Simulation summary

formula	space group	case	functional	remark	result	experiment
orthorhombic Ag2 Au1 Sn2	No. 51	-	r²SCAN	-	E_form 0.1 eV per atom	-
La2VNiO6	R-3	+1% biaxial strain in the (0001) plane	r²SCAN	not the ground state	largest on-site spin moment 1.624 Bohr magnetons; energy difference ΔE with respect to the unstrained lattice 2.251 meV per atom; average in-plane normal stress (+ tensile, − compressive) 3.315 GPa	-
orthorhombic CZGeS	No. 40	+0.75% biaxial strain in the (100) plane	GGA-PBEsol	-	average volume per atom 19 Å3/atom	-
tetragonal Co1 Hf1 Si2 Zr1	No. 119	-	r²SCAN	-	compression modulus 142 GPa	-
tetragonal Al5 Co1 Gd1	No. 123	-	HSE06	-	magnetic moment per atom 1.0 μB/atom	-
orthorhombic MnCoSi	Pnma	-	optB88-vdW	-	magnetic moment per atom 1.1 μB/atom	-
tetragonal Fe2 In1 Si1	No. 123	-	RPA@PBEsol	doubtful: it includes the strain energy of another functional's geometry	E_form 0.0 eV per atom	-
trigonal tungsten hemicarbide	No. 162	-	HSE12s	-	electronic DOS in a window of about ±0.2 eV centered on the Fermi energy 0.479 states/eV per atom	-
trigonal Ag1 Al3 Ti1	No. 156	-	PET-MAD-S 1.6 (machine-learned potential)	-	average volume per atom 18 Å3/atom	-
hexagonal hafnium(III) nitride	No. 194	-	GGA-PBEsol	doubtful: the k-mesh, or the interpolation on it, may be too coarse	electronic DOS in a window of about ±0.2 eV centered on the Fermi energy 0.256 states/eV per atom; avg. Fermi velocity vF 5.355 10⁵ m/s	-
tetragonal ordered LiMg₀.₅Hg₀.₅F₃	No. 123	-	r²SCAN+D4	-	calculated minimum direct band gap 4.321 eV	-
Cr2Ga2SeS5	Cm	spins alternating (001) planes	HSE06	doubtful: it includes the strain energy of another functional's geometry	energy difference ΔE relative to the ferromagnetically initialised solution 9.38 meV per Cr atom	-
monoclinic digallium tetrabromide	No. 8	-	optB88-vdW	-	mh* (harmonic average over directions) 0.848 mₑ	-
Au2AgSn4	R-3m	at 3 GPa	r²SCAN	-	a 4.495 Å; unit-cell parameter c 27.82 Å; theoretical density 9.994 g/cm3; mean nearest-neighbor separation 2.793 Å; shortest Ag nearest-neighbour distance 2.758 Å; longest center-to-vertex distance in the Ag coordination polyhedron 2.912 Å	-
FeCo8	I4/mmm	+2% uniaxial strain along [110]	EAM (force field)	-	average volume per atom 11 Å3/atom	-
beta-PdCu	-	-	MS2	-	calculated energy gap 0.0 eV	band gap 0 eV (metallic, no gap)